First-principles data

r²SCAN run on Ba₃SrAg₄Se₆ in Cm, no. 8, -1.5% biaxial strain in the (100) plane finished: lowest optical phonon frequency at Γ (imaginary shown as negative) = 38.10 cm-1
r²SCAN run on SrCr₂Sb₂ in P3̄m1, no. 164 finished: lowest optical phonon frequency at Γ (imaginary shown as negative) = 68.51 cm-1
SevenNet-l3i5 (machine-learned potential) run on BaCrNiAs₂ in I4̄m2, no. 119, at 16 GPa (remark: doubtful: it relaxed to a cell whose proportions differ from the given one's by over 8%) finished: lowest optical phonon frequency at Γ (imaginary shown as negative) = 104.2 cm-1
PET-OMat-S (machine-learned potential) run on MgTaCo₂ in P4/mmm, no. 123, +1.6% biaxial strain in the (001) plane finished: lowest optical phonon frequency at Γ (imaginary shown as negative) = 138.4 cm-1
r²SCAN run on AgCuIn2Te4 in I-4 finished: lowest optical phonon frequency at Γ (imaginary shown as negative) = 39.80 cm-1
r²SCAN run on InAl₃Sb₂As₂ in Amm2, no. 38 finished: lowest optical phonon frequency at Γ (imaginary shown as negative) = 42.52 cm-1
rVV10 run on AlBiSe in P21/m, +1.2% uniaxial strain along [010] finished: lowest optical phonon frequency at Γ (imaginary shown as negative) = 45.36 cm-1
r²SCAN run on Ca2SrSn2O7 in I4/mmm finished: lowest optical phonon frequency at Γ (imaginary shown as negative) = -76.89 cm-1, ε∞ (isotropic average) = 3.701, long-wavelength index of refraction (isotropic average) = 1.924, birefringence (ne − no) = 0.022
r²SCAN run on Mg₃ZnSi₂O₈ in R3̄m, no. 166, on the lattice of Mg3ZnGe2O8 finished: lowest optical phonon frequency at Γ (imaginary shown as negative) = 114.1 cm-1, ε∞ (isotropic average) = 3.142, long-wavelength index of refraction (isotropic average) = 1.773, birefringence (ne − no) = -0.029
GGA-PBEsol run on NbRu2 in Fd-3m finished: lowest optical phonon frequency at Γ (imaginary shown as negative) = -120.5 cm-1
rVV10 run on HfZrS₄ in P2/m, no. 10, -3% uniaxial strain along [010] finished: lowest optical phonon frequency at Γ (imaginary shown as negative) = 20.66 cm-1
GGA-PBEsol run on LiRhTe2 in P-3m1 finished: lowest optical phonon frequency at Γ (imaginary shown as negative) = 134.3 cm-1
SevenNet-l3i5 (machine-learned potential) run on CoCu2Al in Pmmm finished: lowest optical phonon frequency at Γ (imaginary shown as negative) = 155.1 cm-1
GGA-PBEsol run on Na2Ga2OSe3 in C2 finished: lowest optical phonon frequency at Γ (imaginary shown as negative) = 60.24 cm-1, ε∞ (isotropic average) = 5.332, long-wavelength index of refraction (isotropic average) = 2.309
GGA-PBEsol run on RbCdIrBr₄Cl₂ in C2, no. 5 finished: lowest optical phonon frequency at Γ (imaginary shown as negative) = 32.98 cm-1, ε∞ (isotropic average) = 3.593, long-wavelength index of refraction (isotropic average) = 1.895
EAM (force field) run on Ti2WPd in P4/mmm finished: lowest optical phonon frequency at Γ (imaginary shown as negative) = 121.8 cm-1
GGA-PBEsol run on VCo in Cmmm, no. 65 finished: lowest optical phonon frequency at Γ (imaginary shown as negative) = 116.3 cm-1
GGA-PBEsol run on Ta₂AgAl in I4/mmm, no. 139 finished: lowest optical phonon frequency at Γ (imaginary shown as negative) = 116.4 cm-1, phonon resistivity ρph perpendicular to c at T = 300 K = 11.33 uOhm cm, phonon contribution to the c-axis resistivity at 300 K = 34.98 uOhm cm, electron-phonon coupling strength λ = 0.359, electronic mean free path ℓ at 300 K = 8.178 nm
MACE-MPA-0 (machine-learned potential) run on Sr₂LaTaO₆ in C2/m, no. 12 finished: lowest optical phonon frequency at Γ (imaginary shown as negative) = 41.29 cm-1
GGA-PBEsol run on SnTiGe₂Te₂ in P4mm, no. 99, +1.2% uniaxial strain along [001] finished: lowest optical phonon frequency at Γ (imaginary shown as negative) = 37.72 cm-1
MACE-MPA-0 (machine-learned potential) run on KRhS₂ in P3̄m1, no. 164 finished: lowest optical phonon frequency at Γ (imaginary shown as negative) = 78.88 cm-1
GGA-PBEsol run on LiHg₂BSe₄ in I4̄, no. 82, -3% biaxial strain in the (001) plane finished: lowest optical phonon frequency at Γ (imaginary shown as negative) = 27.37 cm-1
r²SCAN run on YCuSn in P63mc, on the lattice of YAuSn finished: lowest optical phonon frequency at Γ (imaginary shown as negative) = 84.09 cm-1
GGA-PBEsol run on MnHgSeTe in P3m1, no. 156 (remark: not the ground state) finished: lowest optical phonon frequency at Γ (imaginary shown as negative) = 18.08 cm-1
CHGNet 0.3.0 (machine-learned potential) run on B3 ZnO, -2.4% uniaxial strain along [110] finished: lowest optical phonon frequency at Γ (imaginary shown as negative) = 329.6 cm-1
r²SCAN run on CdZnSeTe in I212121, at 6 GPa finished: lowest optical phonon frequency at Γ (imaginary shown as negative) = 31.77 cm-1
GGA-PBEsol run on TaNb₂Au₆In₃ in Cmmm, no. 65 finished: lowest optical phonon frequency at Γ (imaginary shown as negative) = 63.19 cm-1
r²SCAN run on LuPd₂Sn in Fm3̄m, no. 225, +0.75% shear strain between [001] and [110] finished: lowest optical phonon frequency at Γ (imaginary shown as negative) = 71.60 cm-1, electron-phonon coupling strength λ = 0.846, electronic mean free path ℓ at 300 K = 4.200 nm [experiment: unstrained LuPd2Sn (Fm-3m): electron–phonon coupling constant = 0.58 (polycrystal, by McMillan's formula, inverted McMillan formula from Tc and the Debye temperature)]
PET-OMAD-S (machine-learned potential) run on LuPt2Al3 in P6/mmm finished: lowest optical phonon frequency at Γ (imaginary shown as negative) = -33.03 cm-1
EAM (force field) run on Ti5MoCo4 in P4/mmm finished: lowest optical phonon frequency at Γ (imaginary shown as negative) = 75.64 cm-1
GGA-PBEsol run on Hg₂Cd₃S₂Te₃ in Imm2, no. 44 finished: lowest optical phonon frequency at Γ (imaginary shown as negative) = 13.34 cm-1
GGA-PBEsol run on CdIn₄Sb₄Se in R3m, no. 160 finished: lowest optical phonon frequency at Γ (imaginary shown as negative) = 23.69 cm-1